DFT results

MnNi7 [Im-3m]; MEAM (force field); cell volume per atom 11.1 Å3/atom
Ba2Ag4InSn3 [P-4m2]; vdW-DF-cx; cell volume per atom 25.9 Å3/atom
Fe4PdPtB4 [P4/m], spins ferromagnetic; r²SCAN (remark: doubtful); cell volume per atom 9.9 Å3/atom
Sc6WO12 [R-3], +2% strain applied along the [1-100] axis; r²SCAN; cell volume per atom 11.5 Å3/atom [measured: unstrained Sc6WO12 (R-3): volume = 11.64 Å³/atom (diffraction)]
GeP2O6F2 [P-3]; rev-vdW-DF2; cell volume per atom 12.2 Å3/atom
Cu2ZnGeS2Se2 [C2]; r²SCAN; cell volume per atom 20.1 Å3/atom
CuAuInAlTe4 [I-4], -0.8% biaxial strain in the (110) plane; r²SCAN; cell volume per atom 29.9 Å3/atom
manganese aluminum [P4/mmm], +3% strain applied along the [110] axis; PET-OMat-S (machine-learned potential); cell volume per atom 13.4 Å3/atom
Hf2Zr2Se7Te [Pm], +0.75% strain applied along the [100] axis; r2SCAN+D3(BJ); cell volume per atom 26.2 Å3/atom
Ti2Co2Pd2GaAl [P-4m2]; PET-OMat-S (machine-learned potential); cell volume per atom 14.0 Å3/atom
Nb6MoPd [Pmmm]; PET-OMAD-S (machine-learned potential); cell volume per atom 16.9 Å3/atom
aluminum(I) oxide [I4_1/amd]; r²SCAN; cell volume per atom 12.5 Å3/atom
Y2LuHf3Ir6 [Immm]; rVV10+SOC; cell volume per atom 19.0 Å3/atom
RbCo2Se2 [I4/mmm]; GGA-PBEsol; cell volume per atom 19.8 Å3/atom
SbS2 [C2/m]; SevenNet-l3i5+D3(BJ) (machine-learned potential); cell volume per atom 22.7 Å3/atom
Ba2PtCuAl4 [Amm2]; r²SCAN; cell volume per atom 24.1 Å3/atom